Computed values

We ran GGA-PBEsol on alpha-cristobalite germanium oxide ((110) biaxial strain, ε = +1%) (remark: without LO-TO splitting) and found that its ω_max(Γ) is 911 cm^-1. As measured, unstrained GeO2 (rutile-type, P42/mnm) has a highest zone-centre phonon of 873 cm⁻¹ (300 K, micro-Raman spectroscopy).

When TiAg5 (space group P4/mmm) is calculated with GGA-PBEsol (remark: without LO-TO splitting), the ω_max(Γ) is 221 cm^-1.

When cubic NbPt3 (space group Pm-3m, No. 221) ((001) biaxial strain, ε = +1%) is calculated with GGA-PBEsol (remark: without LO-TO splitting), the ω_max(Γ) is 168 cm^-1.

When triclinic Ag2Sc2SeSTe2 (space group P1, No. 1) (lattice fixed to that of Ag2In2SeSTe2) is calculated with r²SCAN (remark: without LO-TO splitting), the ω_max(Γ) is 335 cm^-1.